| Compound | Space group | Case | Method | Remark | Result | observed |
|---|---|---|---|---|---|---|
| Ca2 Ge1 O6 Ti1 | P4/mmm | - | DFT-PBE | - | computed band gap 1.98 eV | - |
| O8 Ti2 V1 W1 | Pmmm | on the lattice of HfWTi2O8 | DFT-PBEsol | - | net moment 0.17 μB per atom | - |
| beta-Zr$_{2}$N$_{2}$S | - | - | DFT-PBE | - | density 5.523 g/cm³; lattice constant a 3.619 Å | a = 3.611, c = 12.818 Å (diffraction) |
| Cd1 Mg3 S3 Se1 | Amm2 | - | PBE+D3(BJ) | - | computed smallest direct gap 1.911 eV | - |
| BeO | F-43m | - | PBE+D3 | doubtful: it includes the strain energy of another functional's geometry | energy relative to the P42/mnm structure -32.84 meV/atom | - |
| cobalt aluminide | Cm | +2% biaxial strain in the (010) plane | DFT-PBEsol | - | net moment 0.18 μB per atom | - |
| Pd1 Pt1 Se4 | P2$_{1}$/c | -3% biaxial strain in the (010) plane, other dimensions held | DFT-PBEsol | - | mean distance to the nearest neighbour 2.411 Å; shortest distance from Pd to its first shell of neighbours 2.427 Å; longest distance from Pd to its first shell of neighbours 2.434 Å | - |
| LaBiFe2O6 | R32 | spins alternating (0001) planes | LAK | - | net moment 0.00 μB per atom | - |
| antimony | P6$_{3}$/mmc | - | PBE+D3(BJ) | doubtful | energy relative to the R-3m structure 178.5 meV/atom | - |
| yttrium tetraboride | P4/mbm | - | PET-MAD-S 1.6 (machine-learned potential) | - | volume 10.2 Å³ per atom | volume = 10.16 Å³/atom (diffraction) |
| Ge1 O6 Si1 Zr1 | P2 | on the lattice of TiGeSiO6 | DFT-PBEsol | - | mean electron mass 0.61 electron masses | - |
| yttrium tantalate | Pmn2$_{1}$ | - | SevenNet-0 (machine-learned potential) | without LO-TO splitting | top optical phonon 940 cm⁻¹ | YTaO4 (C2/c): highest zone-centre phonon = 825 cm⁻¹ (powder, Raman at room temperature) |
| C4 Ge1 Si5 | Cm | +4.5% shear strain between [100] and [010] | DFT (LDA) | - | computed band gap 0.00 eV | - |
| Al1 Ga1 Sb2 | Pm | -0.8% uniaxial strain along [010] | DFT-PBEsol | - | lattice constant a 7.527 Å; lattice constant b 4.321 Å; lattice constant c 10.64 Å; density 4.900 g/cm³; mean distance to the nearest neighbour 2.651 Å; shortest distance from Ga to its first shell of neighbours 2.642 Å | - |
| C2 Co1 Fe1 | Pmc2$_{1}$ | on the lattice of FeCoB2 | DFT-PBE | - | density of states within about 0.2 eV of the Fermi level 0.548 states/eV per atom; spin polarisation near the Fermi level 35.54 % | - |
| Ag1 Al5 | P2/m | - | DFT-PBE | doubtful: the k-mesh, or the interpolation on it, may be too coarse | density of states within about 0.2 eV of the Fermi level 0.381 states/eV per atom | - |